Simulation summary

| Crystal | Space group | System | Functional | Result | measured |
|---|---|---|---|---|---|
| ZrTiAu | Imma | on the lattice of ZrTiIr | OFR2 | density of electronic states g(E) within roughly 0.2 eV on either side of the Fermi level 1.325 states/eV per atom | - |
| Heusler TiCo2Al | Fm-3m | +2% uniaxial strain along [110] | r2SCAN meta-GGA | density of electronic states g(E) within roughly 0.2 eV on either side of the Fermi level 0.299 states/eV per atom; average band velocity magnitude at E<sub>F</sub> 4.423 10⁵ m/s; spin polarisation near the Fermi level 98.27 %; largest single-site spin moment (m<sub>max</sub>) 0.831 Bohr magnetons; energy relative to the unstrained structure 4.654 meV/atom; uniaxial tensile stress (negative in compression) 5.923 GPa | unstrained TiCo2Al (Fm-3m): ordered moment = 0.35 μB (for Co) |